{"formula": "orthorhombic HfZrTi2O8", "sg": "Pmm2", "case": "vanadium substituting for titanium (site 1 of 2), 1 in 4", "xc": "DFT-PBE", "calculated width of the largest electronic gap close to E_F [eV]": 1.485, "calculated ε(lowest unoccupied) − ε(highest occupied) [eV]": 0.055}
{"formula": "tetragonal sodium ferrite", "sg": "P41212", "xc": "DFT-r2SCAN", "maximum site-projected spin moment [μ_B]": 3.787, "observed": "NaFeO2 (β, Pna21): ordered moment = 4.2 μB (for Fe, 290 K)"}
{"formula": "NbOI2", "sg": "C2", "case": "sheet, 2 layers", "xc": "HSE06@PBE", "VBM depth below vacuum [eV]": 5.5}
{"formula": "(001) monoclinic silver diphosphide surface", "sg": "P21/c", "case": "3.6 Å film", "xc": "PET-OMAD-S (machine-learned potential)", "surface energy per unit area [J/m2]": 0.8}
{"formula": "cubic ordered In0.75Ga0.25P", "sg": "P-43m", "xc": "DFT-PBE", "calculated band gap [eV]": 0.6, "observed": "In0.75Ga0.25P (P63mc): band gap = 1.6 eV (nanostructure, 10 K, photoluminescence assigned to band-to-band emission)"}
{"formula": "ferroelectric LiTaO3", "sg": "R3c", "case": "(11-20) surface, 5.1 Å film", "xc": "CHGNet 0.3.0 (machine-learned potential)", "surface energy per unit area [J/m2]": 0.8}
{"formula": "lautite (CuAsS)", "sg": "Pnma", "case": "(001) face, 10.7 Å film", "xc": "DFT-r2SCAN", "electronic DOS in a window of about ±0.2 eV centered on the Fermi energy [states/eV per atom]": 0.419}
{"formula": "monoclinic HfZrGeSiO8", "sg": "Pm", "xc": "DFT-PBEsol", "harmonic mean of the directional hole effective masses [mₑ]": 1.800}
{"formula": "tetragonal CoAgAl2", "sg": "P4/mmm", "case": "nickel substituting for cobalt, under -3% of biaxial strain in the (001) plane (on the ordered crystal's own axes), 12.5% Ni", "xc": "DFT-PBEsol", "lattice constant a [Å]": 2.764, "c [Å]": 7.057, "mean dopant–neighbour distance over the 8 closest atoms [Å]": 2.451, "relative change in mean atomic volume [%]": 0.519}
{"formula": "rhombohedral copper chromium disulfide", "sg": "R3m", "case": "neutral hydrogen interstitial, 28-atom cell", "xc": "PBEsol+U", "calculated width of the largest electronic gap close to E_F [eV]": 0.218, "calculated ε(lowest unoccupied) − ε(highest occupied) [eV]": 0.042, "observed": "CuCrS2 (R3m): band gap = 0.83 eV (nanostructure, UV-vis-NIR absorption)"}
{"formula": "(100) orthorhombic ordered PdGe0.5Si0.5 surface", "sg": "Pmn21", "case": "5.2 Å film", "xc": "revPBE", "electronic DOS in a window of about ±0.2 eV centered on the Fermi energy [states/eV per atom]": 0.376}
{"formula": "orthorhombic In3Al2As4P", "sg": "Imm2", "xc": "SevenNet-0 (machine-learned potential)", "cell volume per atom [Å3/atom]": 26}
{"formula": "trigonal ordered SnS1.5Te0.5", "sg": "P3m1", "case": "neutral sulfur vacancy defect (site 3 of 3), 24-atom cell, from the pure elements", "xc": "PBE+D3(BJ)", "formation energy [eV]": 0.9}
{"formula": "reidite (zirconium silicate)", "sg": "I41/a", "case": "(001) face, 10.6 Å film", "xc": "MACE-MPA-0 (machine-learned potential)", "surface energy per unit area [J/m2]": 0.8}
{"formula": "monoclinic InGaAlAs3", "sg": "Cm", "case": "lead substituting for gallium (site 2 of 2), 1 in 6", "xc": "SevenNet-l3i5 (machine-learned potential)", "substitution energy [eV]": 1.0}
{"formula": "orthorhombic Ba2OI2", "sg": "Ibam", "xc": "SCAN", "remark": "doubtful: it includes the strain energy of another functional's geometry", "E_f [eV/atom]": -2.5}
{"formula": "monoclinic BiIn2SbTe6", "sg": "Cm", "case": "cadmium substituting for indium (site 2 of 2), 1 in 6", "xc": "PBE+D3(BJ)", "lattice constant a [Å]": 7.464, "lattice parameter b [Å]": 4.288, "c [Å]": 19.57, "mean dopant–neighbour distance over the 6 closest atoms [Å]": 3.007, "relative change in mean atomic volume [%]": -1.070}
{"formula": "monoclinic CuSb4AlTe8", "sg": "C2/m", "xc": "rev-vdW-DF2", "mean interlayer spacing ⟨d⟩ [Å]": 13.34}
{"formula": "tetragonal BaCu2As2", "sg": "I4/mmm", "xc": "DFT (LDA)", "electronic DOS in a window of about ±0.4 eV centered on the Fermi energy [states/eV per atom]": 0.439}
{"formula": "(010) orthorhombic Fe2Co surface", "sg": "Fmmm", "case": "7.9 Å film", "xc": "DFT-PBEsol", "surface energy per unit area [J/m2]": 2.7}
{"formula": "(11-20) trigonal NiZnInBi surface", "sg": "P3m1", "case": "4.3 Å film", "xc": "DFT-PBEsol", "surface energy per unit area [J/m2]": 0.8}
{"formula": "Ga3Te2Se", "sg": "Cm", "xc": "PET-OMat-S+D3(BJ) (machine-learned potential)", "remark": "without LO-TO splitting", "highest-frequency Γ mode without LO–TO splitting [cm^-1]": 282}
{"formula": "(10-10) trigonal Ga3Al3As2PSb3 surface", "sg": "P31m", "case": "18.8 Å film", "xc": "DFT-PBE", "surface energy per unit area [J/m2]": 0.4}
{"formula": "(100) monoclinic sodium azide surface", "sg": "C2/m", "case": "17.7 Å film", "xc": "HSE06@PBE", "calculated lowest direct bandgap [eV]": 5.369}
{"formula": "orthorhombic Li2Ag2SO", "sg": "Immm", "xc": "DFT-PBEsol", "calculated band gap [eV]": 1.1}
{"formula": "(100) tetragonal RuPb2 surface", "sg": "P42/mnm", "case": "13.5 Å film", "xc": "DFT-PBEsol", "WF [eV]": 3.9}
{"formula": "(101) tetragonal platinum(II) sulfide surface", "sg": "P42/mmc", "case": "18.3 Å film", "xc": "DFT-r2SCAN", "remark": "doubtful: it includes the strain energy of another functional's geometry", "surface energy per unit area [J/m2]": 0.9}
{"formula": "TiCr2Si6", "sg": "C222", "case": "(001) surface, 6.3 Å film", "xc": "DFT-PBE", "remark": "doubtful", "electronic DOS in a window of about ±0.2 eV centered on the Fermi energy [states/eV per atom]": 0.758}
{"formula": "(100) tetragonal ordered ZnS0.8Te0.2 surface", "sg": "I-4m2", "case": "6.0 Å film", "xc": "DFT-PBE", "surface energy per unit area [J/m2]": 0.4}
{"formula": "In2GaAlN4", "sg": "I-4", "case": "neutral Al-on-In antisite (site 1 of 2), 32-atom cell", "xc": "DFT-PBEsol", "average outward movement of the atoms coordinating the defect site [Å]": -0.192, "max. displacement of host atoms [Å]": 0.195}
{"formula": "trigonal CdZn5O6", "sg": "P3m1", "xc": "PBEsol0", "calculated width of the largest electronic gap close to E_F [eV]": 2.309, "calculated ε(lowest unoccupied) − ε(highest occupied) [eV]": 2.309}
{"formula": "(110) cubic Ba2CaMoO6 surface", "sg": "Fm-3m", "case": "6.0 Å film", "xc": "DFT-PBE", "surface energy per unit area [J/m2]": 0.8}